Calculated properties

At the r2SCAN+D3(BJ) level, VMo3Te8 (Pm) shows a volume of 24.9 Å3/atom. According to DFT (PBEsol), TiNbRu2 (P4/mmm) has a volume of 14.7 Å3/atom. When GeS (Pnma) is measured, the volume is 20.54 Å³/atom (diffraction). According to rVV10, orthorhombic GeS has a volume of 22.2 Å3/atom. According to MACE-MPA-0 (machine-learned potential), In2Al2S5O (C2) has a volume of 18.5 Å3/atom. Experiment gives InVO4 (Cmcm) a volume of 13.53 Å³/atom (diffraction). At the PET-MAD-S 1.6 (machine-learned potential) level, InVO4-III shows a volume of 13.6 Å3/atom. At the GFN1-xTB (tight binding) level, InGaAl4P6 (Cm) shows a volume of 22.3 Å3/atom. According to PBE+D3(BJ), BiSbTe3 (C2/m) has a volume of 32.4 Å3/atom. At the MACE-MPA-0+D3(BJ) (machine-learned potential) level, Al2NP (P3m1) shows a volume of 14.8 Å3/atom. According to DFT (PBEsol), PbSi2Ge3 (Imm2) has a volume of 24.1 Å3/atom. Measurements on Mo2N (I41/amd) find a volume of 11.76 Å³/atom (diffraction). According to DFT (PBEsol), Mo2N (R-3m) has a volume of 11.8 Å3/atom. According to MEAM (force field), MnCo (P-6m2) has a volume of 11.5 Å3/atom. In the lab, SiO2 (P3221) shows a volume of 12.57 Å³/atom (diffraction). According to non-SCC DFTB (tight binding), SiO2 (I-4) (remark: doubtful) has a volume of 14.9 Å3/atom. In experiments on ZnAl2O4 (Fd-3m), the volume is 9.44 Å³/atom (diffraction). At the DFT (PBE) level, ZnAl2O4 spinel (Fd-3m) shows a volume of 9.8 Å3/atom. At the DFT (PBEsol) level, NbP (I41md) shows a volume of 15.6 Å3/atom. Measurements on ZrSiO4 (I41/amd) find a volume of 10.99 Å³/atom (diffraction). At the DFT (PBEsol) level, ZrSiO4 (C2) shows a volume of 16.3 Å3/atom. According to rev-vdW-DF2, CdHg5S6 (P31m) has a volume of 26.7 Å3/atom. As measured, ZnTe (F-43m) has a volume of 28.22 Å³/atom (diffraction). At the Stillinger-Weber (force field) level, zinc-blende ZnTe shows a volume of 28.4 Å3/atom. In experiments on Nb2O5 (C2/c), the volume is 11.91 Å³/atom (diffraction). At the DFT (r2SCAN) level, Nb2O5 (Pmmn) shows a volume of 14.0 Å3/atom. According to DFT (PBEsol), MgCd3Se2S2 (Pm) has a volume of 25.8 Å3/atom. Measurements on LaTaO4 (Cmc21) find a volume of 13.72 Å³/atom (diffraction). At the SevenNet-0 (machine-learned potential) level, LaTaO4 (Cmc2_1) shows a volume of 14.1 Å3/atom. According to SevenNet-l3i5 (machine-learned potential), MgZnGe4O10 (Amm2) has a volume of 11.1 Å3/atom. Measurements on K2Se (Fm-3m) find a volume of 37.69 Å³/atom (diffraction). According to DFT (PBEsol), antifluorite K2Se has a volume of 36.9 Å3/atom. Experiment gives ZnO (P63mc) a volume of 11.90 Å³/atom (298 K, diffraction). At the DFT (PBEsol) level, BCT-ZnO shows a volume of 12.4 Å3/atom. At the DFT (PBE) level, PtPdSi2 (Pmn21) shows a volume of 15.2 Å3/atom. According to PET-OMat-S (machine-learned potential), Fe2CoNi (P4/mmm) has a volume of 11.4 Å3/atom. Experimentally, ScRh (Pm-3m) has a volume of 16.45 Å³/atom (diffraction). At the DFT (r2SCAN) level, B2 ScRh (Pm-3m) shows a volume of 16.5 Å3/atom. At the MACE-MPA-0 (machine-learned potential) level, C14 ZrAl2 shows a volume of 17.7 Å3/atom. At the DFT (PBEsol) level, In4GaPAs4 (R3m) shows a volume of 26.5 Å3/atom. At the DFT (PBE) level, NiCu6 (C2/m) shows a volume of 11.7 Å3/atom. At the PET-MAD-S 1.6 (machine-learned potential) level, Si4C3Sn (Pm) shows a volume of 13.4 Å3/atom. Experiment gives MoSi2 (I4/mmm) a volume of 13.42 Å³/atom (diffraction). According to PET-OMAD-S (machine-learned potential), MoSi2 (Fmmm) has a volume of 13.3 Å3/atom. At the DFT (PBE) level, PtAuMg6 (P-6m2) shows a volume of 18.7 Å3/atom.